Computed values

FeCoPtNi in Pmmm (-1.6% biaxial strain in the (001) plane) was studied in SevenNet-l3i5 (machine-learned potential), where its volume per atom equals 12.0 A^3/atom.
Within LDA, Ge2SbGaTe5 in P3m1 (+0.75% biaxial strain in the (0001) plane) is found to have a volume per atom of 27.4 A^3/atom.
Within r2SCAN, Nb₃TaSi₃Ge in Pm, No. 6 is found to have a volume per atom of 16.3 A^3/atom.
When Zr2Ag (I4/mmm) is measured, the volume is 21.08 Å³/atom (diffraction). Zr₂Ag in Cmmm, No. 65 was studied in EAM (force field), where its volume per atom equals 21.4 A^3/atom.
Ge₄C in C2/m, No. 12 was studied in GFN1-xTB (tight binding), where its volume per atom equals 19.3 A^3/atom.
Within PET-OMat-S (machine-learned potential), ordered AlP₀.₅Sb₀.₅ in R3m, No. 160 is found to have a volume per atom of 25.3 A^3/atom.
Within CHGNet 0.3.0 (machine-learned potential), PdNi₃Mn₄ in Im3̄m, No. 229 (at p = 12 GPa) is found to have a volume per atom of 12.2 A^3/atom.
Experiment gives Mo (Im-3m) a volume of 15.59 Å³/atom (diffraction). Within PBE, Mo in Im-3m is found to have a volume per atom of 15.8 A^3/atom.